ordered Hf0.25Ti0.75Si (No. 11), under uniaxial strain of -1.5% in the [100] direction; MACE-MPA-0 (machine-learned potential); mean atomic volume 15 Å^3/atom
GeS2Se2Si (No. 1), P1 atomic arrangement with 58% mixed pairs; DFT (r2SCAN); mean atomic volume 25 Å^3/atom
CdCo3O4 (No. 156); PET-OMat-S (machine-learned potential); mean atomic volume 13 Å^3/atom
GeSi5 (No. 119), -0.75% isotropic strain within the (001) plane; GFN1-xTB (tight binding); mean atomic volume 22 Å^3/atom
ordered Ga0.25Al0.75N (No. 8); DFT (PBEsol); mean atomic volume 11 Å^3/atom
CaCl4Mg (No. 12); PET-OMAD-S+D3(BJ) (machine-learned potential); mean atomic volume 23 Å^3/atom
TiVO4 (I-4m2), +1.2% biaxial strain in the (001) plane; DFT (PBE); mean atomic volume 11 Å^3/atom
AlGa3InSb5 (No. 6), under uniaxial strain of +2% in the [001] direction; DFT (PBEsol); mean atomic volume 30 Å^3/atom
KNbO3 (No. 38); optB88-vdW; mean atomic volume 13 Å^3/atom [measured: volume 12.94 Å³/atom (diffraction)]
wurtzite AlAs (No. 186); PBE+D3(BJ); mean atomic volume 23 Å^3/atom [measured: AlAs (F-43m): volume 22.67 Å³/atom (diffraction)]
O6SnSr2Zr (No. 225); MACE-MPA-0 (machine-learned potential); mean atomic volume 14 Å^3/atom
AlC2Ti3 (No. 194); DFT (PBE); mean atomic volume 13 Å^3/atom
Ta2O5 (Cm); DFT (r2SCAN); mean atomic volume 13 Å^3/atom [measured: Ta2O5 (Pmmm): volume 12.73 Å³/atom (diffraction)]
TaHf4C2N3 (R-3m), +1.6% biaxial strain in the (0001) plane; DFT-LDA; mean atomic volume 11 Å^3/atom
B3Ga3N5Sb (No. 156); rev-vdW-DF2; mean atomic volume 13 Å^3/atom
Au2NiPt (No. 10); MACE-MPA-0 (machine-learned potential); mean atomic volume 16 Å^3/atom
HfHg6Mg (No. 187); DFT (PBE); mean atomic volume 22 Å^3/atom
AlH2ScTe2 (No. 25), at a pressure of 16 GPa; DFT (PBEsol); mean atomic volume 14 Å^3/atom
CuAu-ordered Al0.5Ga0.5N (No. 115); DFT-LDA; mean atomic volume 11 Å^3/atom
B4 MgO; DFT (PBEsol); mean atomic volume 12 Å^3/atom [measured: MgO (Fm-3m): volume 9.35 Å³/atom (300 K, diffraction)]
MgPb3 (No. 221); DFT (PBEsol); mean atomic volume 28 Å^3/atom
ordered PbSe0.125Te0.875 (No. 12), under uniaxial strain of -1.6% in the [010] direction; GFN1-xTB (tight binding); mean atomic volume 29 Å^3/atom
TaSiC2 (Pm), -2.25% uniaxial strain along [001]; CHGNet 0.3.0 (machine-learned potential); mean atomic volume 12 Å^3/atom
W5N6 (P63/mcm); DFT (PBE); mean atomic volume 11 Å^3/atom